{"compound": "2H-gallium(II) sulfide", "system": "+3% equibiaxial strain in (0001)", "method": "r2SCAN+D3(BJ)", "remark": "without LO-TO splitting", "highest optical phonon frequency at Γ [cm⁻¹]": 347, "expt.": "unstrained GaS (layered hexagonal, P63/mmc): highest zone-centre phonon = 359 cm⁻¹ (Raman spectroscopy)"}
{"compound": "orthorhombic CsPd2F5", "space_group": "Imma, orthorhombic", "system": "+0.75% equibiaxial strain in (001)", "method": "PBE", "density of states within about 0.4 eV of the Fermi energy [states/eV per atom]": 0.552, "strain energy E_s [meV/atom]": 0.317, "average in-plane normal stress (+ tensile, − compressive) [GPa]": 0.416}
{"compound": "Ru2PtCuAl2", "space_group": "P4/mmm", "method": "SevenNet-0 (machine-learned potential)", "lowest zone-center optical phonon frequency (negative if imaginary) [cm⁻¹]": 73.23}
{"compound": "Lu2GaAlO6", "space_group": "C2/m", "method": "PBE+D3(BJ)", "V/N [Å³/atom]": 11.1}
{"compound": "monoclinic SrC2N2S2", "space_group": "C2/c, monoclinic", "system": "-2% equibiaxial strain in (001)", "method": "r2SCAN", "hole effective mass (harmonic mean over directions) [m_e]": 1.793, "strain energy E_s [meV/atom]": 3.229, "average in-plane normal stress (+ tensile, − compressive) [GPa]": -1.213}
{"compound": "tetragonal zirconium monosulfide (ZrS)", "space_group": "P4/nmm, tetragonal", "method": "r2SCAN", "density of states within about 0.2 eV of the Fermi energy [states/eV per atom]": 0.623, "avg. Fermi velocity v_F [10⁵ m/s]": 5.069}
{"compound": "rock salt yttrium monoselenide", "method": "PBE", "density of states within about 0.2 eV of the Fermi energy [states/eV per atom]": 0.520, "avg. Fermi velocity v_F [10⁵ m/s]": 8.138}
{"compound": "Sc4InN5", "space_group": "C2/m", "system": "-1.5% uniaxial strain along [010]", "method": "PBEsol", "unit-cell edge length a [Å]": 10.56, "cell parameter along the b axis [Å]": 3.146, "c lattice constant [Å]": 7.812, "density [g cm⁻³]": 5.346, "average nearest-neighbor distance ⟨d_NN⟩ [Å]": 2.204, "minimum first-shell distance around In [Å]": 2.294}
{"compound": "monoclinic Ta5SbAs3", "space_group": "Cm, monoclinic", "system": "+2% equibiaxial strain in (001)", "method": "CHGNet 0.3.0 (machine-learned potential)", "V/N [Å³/atom]": 19.9}
{"compound": "monoclinic IrNi3Si4", "space_group": "Pm, monoclinic", "method": "PBE", "V/N [Å³/atom]": 12.9}
{"compound": "rock salt zinc oxide", "method": "HSE06@PBE", "calculated smallest valence-to-conduction band gap at the same k-point [eV]": 3.615, "expt.": "ZnO (wurtzite, P63mc): band gap = 3.2 eV"}
{"compound": "tetragonal Fe5B2P", "space_group": "I4/mcm, tetragonal", "system": "+4.5% (001) biaxial strain, out-of-plane dimension fixed", "method": "PET-OMat-S (machine-learned potential)", "strain energy E_s [meV/atom]": 47.39, "average in-plane normal stress (+ tensile, − compressive) [GPa]": 16.05}
{"compound": "rhombohedral thallium arsenic selenide (Tl3AsSe3)", "space_group": "R3m, rhombohedral", "system": "pressurized to 2 GPa", "method": "PET-MAD-S 1.6 (machine-learned potential)", "V/N [Å³/atom]": 27.8, "expt.": "Tl3AsSe3 (R3m) at ambient pressure: volume = 28.50 Å³/atom (diffraction)"}
{"compound": "rhombohedral LaGaSc2O6", "space_group": "R3, rhombohedral", "method": "PBE", "remark": "doubtful", "CBM effective mass [m_e]": 3.55}
{"compound": "tetragonal copper (Cu)", "space_group": "I4/mmm, tetragonal", "method": "r2SCAN", "V/N [Å³/atom]": 11.6, "expt.": "Cu (Fm-3m): volume = 11.79 Å³/atom (293 K, diffraction)"}
{"compound": "orthorhombic TaVS5", "space_group": "Pmm2, orthorhombic", "method": "LDA", "magnetic moment [μB/atom]": 0.04}
{"compound": "tetragonal bismuth dioxide (BiO2)", "space_group": "P42/mnm, tetragonal", "method": "r2SCAN", "density of states within about 0.2 eV of the Fermi energy [states/eV per atom]": 0.360}
{"compound": "anti-rutile dititanium nitride", "method": "LDA", "density of states within about 0.2 eV of the Fermi energy [states/eV per atom]": 0.499}
{"compound": "PrNi2Sb2", "space_group": "P4/nmm", "method": "PBE", "enthalpy of formation [eV per atom]": -0.65}
{"compound": "monoclinic zinc germanium nitride (ZnGeN2)", "space_group": "P21/c, monoclinic", "method": "PBE", "remark": "doubtful: it includes the strain energy of another functional's geometry", "energy relative to the Pna21 phase [meV/atom]": 66.57}
{"compound": "RhCo3", "space_group": "Cmmm", "method": "MACE-MPA-0 (machine-learned potential)", "shear modulus (VRH average) [GPa]": 112.2, "modulus of elasticity (Hill average) [GPa]": 284.9}
{"compound": "rhombohedral InBAsSb", "space_group": "R3m, rhombohedral", "method": "RPBE+D3", "remark": "doubtful: it includes the strain energy of another functional's geometry", "enthalpy of formation [eV per atom]": 0.17}
{"compound": "rhombohedral ScBiFe2O6", "space_group": "R3, rhombohedral", "method": "CHGNet 0.3.0 (machine-learned potential)", "remark": "without LO-TO splitting", "highest optical phonon frequency at Γ [cm⁻¹]": 574}
{"compound": "WC-type NbN", "space_group": "P-6m2", "system": "+3% uniaxial strain along [1-100]", "method": "PET-MAD-S 1.6 (machine-learned potential)", "remark": "without LO-TO splitting", "highest optical phonon frequency at Γ [cm⁻¹]": 522}
{"compound": "BiSbGa2Te6", "system": "two-dimensional (2D) nanosheet, under an in-plane biaxial strain of +1.5%", "method": "WC", "remark": "doubtful", "ionization potential [eV]": 5.08}
{"compound": "trigonal InBP2", "space_group": "P3m1, trigonal", "method": "PBE", "C33 [GPa]": 245.8, "C44 [GPa]": 40.34}
{"compound": "rhombohedral ordered W0.5Mo0.5S1.5Se0.5", "space_group": "R3m, rhombohedral", "system": "-1.5% equibiaxial strain in (0001)", "method": "rev-vdW-DF2", "unit-cell edge length a [Å]": 3.157, "c lattice constant [Å]": 37.82, "density [g cm⁻³]": 6.944, "average nearest-neighbor distance ⟨d_NN⟩ [Å]": 2.427, "minimum first-shell distance around Mo [Å]": 2.407, "maximum first-shell Mo–neighbour separation r_max [Å]": 2.407}
{"compound": "trigonal NaLi2F3", "space_group": "P-3m1, trigonal", "method": "LDA (VWN)", "remark": "doubtful: it includes the strain energy of another functional's geometry", "total energy with respect to the P2/m-ordered phase [meV/atom]": -25.41}
{"compound": "rhombohedral magnesium tin nitride (MgSnN2)", "space_group": "R3m, rhombohedral", "system": "+1% axial strain in the [0001] direction", "method": "LDA", "calculated bandgap [eV]": 0.00, "expt.": "unstrained MgSnN2 (alloy, Fm-3m): band gap = 2.3 eV"}
{"compound": "cubic Li3WCl6", "space_group": "Fm-3m, cubic", "method": "LAK", "remark": "doubtful: it includes the strain energy of another functional's geometry", "enthalpy of formation [eV per atom]": -1.26}
{"compound": "monoclinic Pb3Zn2SeTe4", "space_group": "C2/m, monoclinic", "system": "+1.6% axial strain in the [100] direction", "method": "HSE03", "calculated smallest valence-to-conduction band gap at the same k-point [eV]": 0.734}
{"compound": "CuPt-ordered Ga2PAs", "space_group": "R3m", "method": "PBEsol", "shear modulus (VRH average) [GPa]": 48.09, "modulus of elasticity (Hill average) [GPa]": 119.4, "C11 [GPa]": 149.4, "C12 [GPa]": 45.14, "C13 [GPa]": 36.05}